DFT (LDA) gives Cu5Ni2 [R-3m] (+2.4% biaxial strain in the (0001) plane, other dimensions held) a DOS within ~0.2 eV of E_F of 0.552 states/eV per atom, a ΔE vs. the undeformed cell of 16.75 meV per atom and a mean in-plane normal stress in the tension-positive convention of 10.07 GPa. DFT-PBE gives zeta-Mn2N [Pbcn] (+2.4% uniaxial strain along [001]) a cell length a of 4.359 Å, a unit-cell edge length b of 5.508 Å, a lattice constant c of 4.932 Å, a ρ of 6.949 g cm⁻³, an average nearest-neighbor distance ⟨d_NN⟩ of 1.926 Å and a minimum distance from Mn to its nearest neighbors of 1.926 Å. Measurements on unstrained Mn2N (phase not stated) find a density of 6.572 g/cm³ (X-ray density). DFT-PBEsol predicts that Co3Fe [Pm-3m] has a DOS within ~0.2 eV of E_F of 1.115 states/eV per atom, a Fermi-surface average of v_F of 3.159 10⁵ m/s, a spin polarization ratio near the Fermi energy of -53.76 % and a maximum spin magnetic moment on a single atom of 2.520 μB. MACE-MPA-0 (machine-learned potential) gives ordered K0.5Li0.5TaO3 [R3] a single-crystal elastic constant C11 of 151.5 GPa, a single-crystal elastic constant C12 of 9.11 GPa, a single-crystal elastic constant C13 of 33.10 GPa, a single-crystal elastic constant C33 of 199.5 GPa and a single-crystal elastic constant C44 of -40.94 GPa. PBE+D3(BJ) predicts that MoNb3S4Se4 [Pm] (remark: doubtful) has a DOS within ~0.4 eV of E_F of 0.577 states/eV per atom. DFT (LDA) predicts that Pd3Pt [P-6m2] (at 2 GPa) (remark: doubtful) has a density of states at the Fermi energy of 2.162 states/eV per atom. DFT-PBE predicts that InSn [Cmme] (at 1.5 GPa) has a DOS within ~0.2 eV of E_F of 0.469 states/eV per atom and a Fermi-surface average of v_F of 10.39 10⁵ m/s. PET-OMat-S (machine-learned potential) gives Ta2NbC3 [P-62c] (on the lattice of Ta2NbN3) a single-crystal elastic constant C44 of 151.3 GPa. PET-OMat-S (machine-learned potential) gives γ-TiCu [P4/nmm] (-0.75% biaxial strain in the (110) plane) a volume per atom of 14.2 Å³/atom. Measurements on unstrained TiCu (P4/nmm) find a volume of 14.22 Å³/atom (diffraction). DFT-PBE gives ordered AlAs0.25Sb0.75 [P-43m] a lowest zone-center optical phonon frequency (negative if imaginary) of 71.27 1/cm. DFT-PBEsol gives Y2Sc2AlInN6 [P2/m] (-4.5% biaxial strain in the (001) plane, other dimensions held) a ΔE vs. the undeformed cell of 83.16 meV per atom and a mean in-plane normal stress in the tension-positive convention of -26.69 GPa. PBE+D3(BJ) predicts that ordered In0.5Ga0.5Se [P-3m1] (-1.2% biaxial strain in the (0001) plane) has a direction-averaged hole mass m_h (harmonic mean) of 0.191 m0, a ΔE vs. the undeformed cell of 2.373 meV per atom and a mean in-plane normal stress in the tension-positive convention of -1.135 GPa. DFT-PBEsol gives GaSc3O6 [R3] (at 5 GPa) a direction-averaged hole mass m_h (harmonic mean) of 1.233 m0. DFT-HSE06 predicts that ordered Si0.1Ge0.9 [R3m] (remark: doubtful: the step to a band edge, which was taken from another method's bands, may not hold here) has a calculated direct band gap of 1.061 eV. DFT-PBE predicts that ordered Sc0.5Ga0.5BN2 [Amm2] has a calculated E_gap of 2.00 eV. DFT-PBEsol gives MoHf3C4 [R-3m] (+1.5% biaxial strain in the (0001) plane) a cell length a of 3.252 Å, a lattice constant c of 31.07 Å, a ρ of 11.90 g cm⁻³, an average nearest-neighbor distance ⟨d_NN⟩ of 2.271 Å, a minimum distance from Hf to its nearest neighbors of 2.298 Å and a d_max from Hf to its first coordination shell of 2.303 Å. DFT-PBE gives HfSiO4 [P-4m2] a ρ of 7.214 g cm⁻³, an average nearest-neighbor distance ⟨d_NN⟩ of 1.878 Å, a cell length a of 3.326 Å, a lattice constant c of 5.629 Å and a ⟨d_NN⟩ (Si site, 4-fold coordination) of 1.814 Å. When HfSiO4 (hafnon, zircon type, I41/amd) is measured, the density is 7 g/cm³. DFT-PBEsol predicts that NbScLaNaO6 [C2/m] (+1% uniaxial strain along [100]) has a volume per atom of 12.7 Å³/atom. DFT-PBEsol gives Co5Pt4Fe2Mn [Pmmm] a DOS within ~0.4 eV of E_F of 1.198 states/eV per atom, a spin polarization ratio near the Fermi energy of -16.84 % and a maximum spin magnetic moment on a single atom of 3.012 μB. DFT-PBEsol predicts that ordered CdS0.5Te0.5 [P3m1] (+1% uniaxial strain along [11-20]) has a calculated E_gap of 0.00 eV. LDA (VWN) predicts that beta-SnS [Cmcm] (remark: doubtful: it includes the strain energy of another functional's geometry) has an energy relative to the Pnma phase of 0.98 meV per atom. DFT-PBEsol predicts that FeMgPbH6 [F-43m] has a ρ of 5.918 g cm⁻³, an average nearest-neighbor distance ⟨d_NN⟩ of 1.778 Å, a cell length a of 6.906 Å and a ⟨d_NN⟩ (Pb site, 12-fold coordination) of 2.446 Å. DFT-r2SCAN gives ScBN2 [P3m1] (on the lattice of AlBN2) a direction-averaged hole mass m_h (harmonic mean) of 1.015 m0. DFT-PBEsol gives Ga-I (-2.4% biaxial strain in the (001) plane) a lowest zone-center optical phonon frequency (negative if imaginary) of 88.27 1/cm.